Simulation summary

Q: What does LDA give for GeC5Si2 [Cm]?
A: The calculated band gap is 1.26 eV.

Q: What does PET-OMat-S (machine-learned potential) give for Ti2NbN3 [P-3m1] (+1.5% uniaxial strain along [0001])?
A: The atomic volume is 10.1 Å^3/atom.

Q: What does PBEsol give for HgSTe4 [Pmmn]?
A: The lowest optical phonon frequency at Γ (imaginary shown as negative) is -43.90 cm-1.

Q: What does PBEsol give for double perovskite Ba2ScNbO6 (+1.6% (001) biaxial strain)?
A: The calculated band gap is 2.65 eV.

Task: estimate the PBE result for YSc2F9 [Cmmm].
Answer: atomic volume 18.2 Å^3/atom

Task: estimate the RPBE result for LaMnSi2 [Cmcm].
Answer: total magnetic moment per atom 0.47 μB/atom
When it is measured, the saturation moment per atom is 0.45 μB (powder, 4.2 K, magnetisation extrapolated to infinite field).

Task: estimate the PBEsol+D3 result for InTe [P63/mmc] (remark: doubtful: the gap is so narrow that the bands may be inverted).
Answer: electron band mass 0.24 m_0
In experiments on InTe (tetragonal, I4/mcm), the electron mass is 0.09 m_e.

Task: estimate the LAK result for BaPd2P2 [P4/mmm].
Answer: electronic density of states near the Fermi level (within about 0.2 eV) 0.189 states/eV per atom

Task: estimate the r2SCAN result for MgZnCo2F10 [C2].
Answer: volumetric mass density 3.944 g/cm3, mean NN distance 1.896 Å, cell parameter a 8.392 Å, length of lattice vector b 6.102 Å, c 7.278 Å and cell angle beta (conventional cell) 116.1 °

Q: What does PBE give for Ta2WMo2 [Fmmm] (uniaxial [001] strain of +1.6%)?
A: The electronic density of states near the Fermi level (within about 0.2 eV) is 0.556 states/eV per atom.

Task: estimate the PBE result for Ga3As2N [Cc].
Answer: calculated band gap 0.00 eV

Q: What does GLLB-SC give for Ge2SSe [Pmn2_1] (-1% (010) biaxial strain)?
A: The calculated band gap is 1.06 eV.
As measured, unstrained Ge2SSe (alloy, Pnma) has a band gap of 1.28 eV (optical absorption).

Q: What does TPSS give for InBN2 [R32]?
A: The electronic density of states near the Fermi level (within about 0.4 eV) is 0.127 states/eV per atom.

Task: estimate the PBE result for Ta2NbN3 [Cm] (-0.8% (001) biaxial strain).
Answer: cell parameter a 7.664 Å, length of lattice vector b 2.931 Å, c 5.904 Å, volumetric mass density 12.71 g/cm3, mean NN distance 2.219 Å and minimum first-shell coordination distance d_min of Ta 2.215 Å

Task: estimate the r²SCAN+rVV10 result for PdFe2Co [P3m1].
Answer: calculated band gap 0.00 eV

Task: estimate the HSE06@PBE result for anti-CdCl2-type cesium oxide [R-3m] (pressurized to 2 GPa).
Answer: calculated direct band gap 3.560 eV
When Cs2O (R-3m) at ambient pressure is measured, the smallest direct gap is 2.2 eV (powder, 4.2 K, optical absorption).